Calculated properties

According to HSE06 with independent particles, at long wavelengths, Y₃NbO₇ (yttrium niobium oxide) in #20 has a long-wave birefringence by independent particles on HSE06's bands of 0.058 and a long-wave refractive index by independent particles on HSE06's bands of 1.98.
At the r²SCANh level, In2Si2O7 in P21/c shows a net magnetic moment of 0.0 μB/atom.
According to r²SCAN, Re₂SiP₂ in #116 has a density of 10.91 g/cm³, an energy above competing phases of 143 meV/atom and a cohesive energy of 5.59 eV/atom.
According to r²SCAN+rVV10, SnPo in #194 has a shear modulus of 19 GPa and a Young's modulus of 50 GPa.
According to Boltzmann equation in r²SCAN, Zn₃BeS₄ (zinc beryllium sulfide) in #215 (temperature: 300) has a mean lattice thermal conductivity at 300 K by the Boltzmann equation in r2SCAN of 17.96 W/(m K), a lattice thermal conductivity in r2SCAN at 300 K in the worst direction of 18.0 W/(m K), a ratio of the best direction's lattice thermal conductivity to the worst's at 300 K by the Boltzmann equation in r2SCAN of 1.00, a mean width of the phonons, as a share of their frequency, at 300 K by the Boltzmann equation in r2SCAN of 0.83 % and a share of the lattice thermal conductivity that is tunnelling between modes at 300 K by the Boltzmann equation in r2SCAN of 1.03 %.
At the HSE06 with independent particles, at 589 nm level, BeS2 in Pa-3 (wavelength: 589) shows a refractive index at 589 nm, if that lies below the direct gap, on HSE06's bands of 2.88 and a birefringence at 589 nm, if that lies below the direct gap, on HSE06's bands of 0.000.
According to r²SCAN, lithiated spinel CoLiO₂ (temperature: 300) has a lattice thermal conductivity in its best direction at 300 K by the Boltzmann equation in r2SCAN of 17.36 W/(m K), a mean lattice thermal conductivity with one isotope of each element at 300 K by the Boltzmann equation in r2SCAN of 17.49 W/(m K), a share of the heat-carrying phonons' scattering that is by four-phonon collisions at 300 K by the Boltzmann equation in r2SCAN of 8.0 %, a free path beyond which half of the heat is carried at 300 K by the Boltzmann equation in r2SCAN of 52.5 nm, a lattice thermal conductivity along a at 300 K by the Boltzmann equation in r2SCAN of 17.36 W/(m K) and a lattice thermal conductivity along b at 300 K by the Boltzmann equation in r2SCAN of 17.36 W/(m K). In the lab, CoLiO2 (R-3m) shows a thermal conductivity of 4 W/(m K) (polycrystal, 280 K, steady-state).
According to HSE06, Cd₃Sb₂O₈ in #12 has a calculated least direct gap of 2.56 eV.
According to Boltzmann equation in r²SCAN+U, Cu4NiRh2SnO8 in P2/m (temperature: 300) (remark: without scattering by spins) has a mean lattice thermal conductivity in r2SCAN+U at 300 K of 30.7 W/(m K), a lattice thermal conductivity in its worst direction at 300 K by the Boltzmann equation in r2SCAN+U of 26.05 W/(m K) and a ratio of the best direction's lattice thermal conductivity to the worst's at 300 K by the Boltzmann equation in r2SCAN+U of 1.29.
According to the Bethe-Salpeter equation for an X-ray absorption spectrum (on r²SCAN's bands), CF4 in I-43m has a cross-section at the first peak of the C K edge by the Bethe-Salpeter equation of 35.8 Mb.
At the r²SCAN level, AuAgGeSe₃ in #9 shows a bulk modulus of 20 GPa.
At the Boltzmann transport with scattering in proportion to the density of states (r²SCAN's bands fitted to HSE06's, with spin-orbit coupling) level, intermetallic K₂Pd in #139 shows a Seebeck coefficient without doping at 600 K, with scattering in proportion to the density of states of -9 μV/K, a Seebeck coefficient with 10²⁰ electrons per cm³ at 600 K, with scattering in proportion to the density of states of -11 μV/K and a Seebeck coefficient with 10²⁰ holes per cm³ at 600 K, with scattering in proportion to the density of states of -7 μV/K.
According to r²SCAN, MgV₂O₄ (magnesium vanadium oxide) in #141 has a density of 4.27 g/cm³, an energy above competing phases of -24 meV/atom and a cohesive energy of 5.97 eV/atom. When MgV2O4 (magnesiocoulsonite, spinel, Fd-3m) is measured, the density is 4.31 g/cm³ (natural mineral).
At the r²SCAN level, Sc2SeS2 in Immm shows a density of 3.39 g/cm³, an energy above competing phases of 13 meV/atom and a cohesive energy of 5.41 eV/atom.
According to r²SCAN+U, CdMn₃In₈O₁₆ (cadmium manganese indium oxide) in #115 has a calculated band gap with spin-orbit coupling of 1.19 eV.
At the r²SCAN level, intermetallic RuGaAl in #123 shows a calculated band gap of 0.0 eV.